HSE06@PBE run on ZnO, slab cut parallel to the (10-10) plane, thickness ~14 Å, Cd replacing the outermost Zn atoms finished: calculated smallest direct gap = 2.019 eV
HSE06@PBE run on perovskite MgGeO3 in Pnma, orthorhombic finished: calculated smallest direct gap = 4.596 eV [expt.: MgGeO3 (Pbca): optical gap 5.68 eV (polycrystal, 295 K, diffuse reflectance)]
DFT (PBE) run on wurtzite AlAs in P63mc, (10-10) surface, 3.5 Å film finished: calculated smallest direct gap = 2.388 eV [expt.: bulk AlAs (F-43m): smallest direct gap 3.13 eV (Γ point)]
HSE06@PBE run on (010) InGaAlAs3 surface in Imm2, orthorhombic, slab thickness = 4.2 Å finished: calculated smallest direct gap = 2.016 eV
hybrid DFT (HSE06) run on RbBr, slab cut parallel to the (001) plane, around 10 Å in thickness finished: calculated smallest direct gap = 5.424 eV
DFT (PBE) run on zinc-blende InP in F-43m finished: calculated smallest direct gap = 0.635 eV [expt.: band gap 1.35 eV (cubic (-43m))]
HSEsol run on ordered CdSe0.5Te0.5 in P3m1, trigonal finished: calculated smallest direct gap = 1.036 eV
HSEsol run on (11-20) ordered AlP0.5As0.5 surface in R3m, rhombohedral, slab thickness = 4.0 Å finished: calculated smallest direct gap = 2.905 eV
SCAN run on Bi2O2S in I4/mmm, tetragonal finished: calculated smallest direct gap = 1.819 eV
DFT (LDA) run on (100) SrHfO3 surface in Pnma, orthorhombic, slab thickness = 11.5 Å finished: calculated smallest direct gap = 3.781 eV [expt.: SrHfO3 (Pnma): band gap 6.1 eV (film, spectroscopic ellipsometry)]
r2SCAN+rVV10 run on 2H-WSSe, 2D form, number of layers: 1 finished: calculated smallest direct gap = 1.944 eV [expt.: WSSe (alloy, P63/mmc): optical gap 1.77 eV (1 layer, micro-photoluminescence peak)]
r2SCAN+D3(BJ)-ATM+SOC run on (100) PbFCl-type SrFCl surface, slab thickness = 4.2 Å finished: calculated smallest direct gap = 6.460 eV